Formula; Space group; Case; Method; Remark; Result; measured
elemental selenium; P-1; under 1 GPa pressure; HSE06+D3(BJ); -; "computed smallest direct gap 1.737 eV; median optical transition energy 3.832 eV"; Se (P3221) at ambient pressure: smallest direct gap = 1.95 eV (at an unstated temperature)
AlMnNb6; Pm-3; -; DFT (PBEsol); -; volume per atom 16.4 Å³/atom; -
Zn4RhSc5; P4/mmm; -; DFT (PBEsol); -; formation energy from the elements -0.51 eV/atom; -
SnTiZrPb3O9; Cm; (010) biaxial strain, ε = -1.5%; PET-OMAD-S (machine-learned potential); -; volume per atom 13.3 Å³/atom; -
PtFeTaTi; F-43m; -; r²SCAN+rVV10; -; formation energy from the elements -0.36 eV/atom; -
Cu2Ba2Te2Se; C2/m; -; hybrid DFT (HSE06); -; computed band gap E_g 1.65 eV; -
ordered Zr0.5Ti0.5GeO4; I-4; -; mBJ; doubtful; CBM effective mass 5.41 m0; -
tungsten tetraboride; Immm; -; HISS+SOC; -; volume per atom 8.4 Å³/atom; WB4 (P63/mmc): volume = 7.42 Å³/atom (diffraction)
HgCd5S3Te3; Cm; -; Stillinger-Weber (force field); -; lowest zone-centre optic mode frequency (negative when imaginary) 49.94 1/cm; -
ilmenite-type zinc metagermanate; -; -; GLLB-SC; -; harmonic mean of the directional hole effective masses 2.321 m0; -
ReU3O12; Im-3m; -; LDA+U; -; total magnetic moment per atom 0.06 μ_B/atom; -
rock salt scandium monoselenide; -; (111) biaxial strain, ε = -1.5%; hybrid DFT (HSE06); -; volume per atom 19.8 Å³/atom; unstrained ScSe (Fm-3m): volume = 20.09 Å³/atom (diffraction)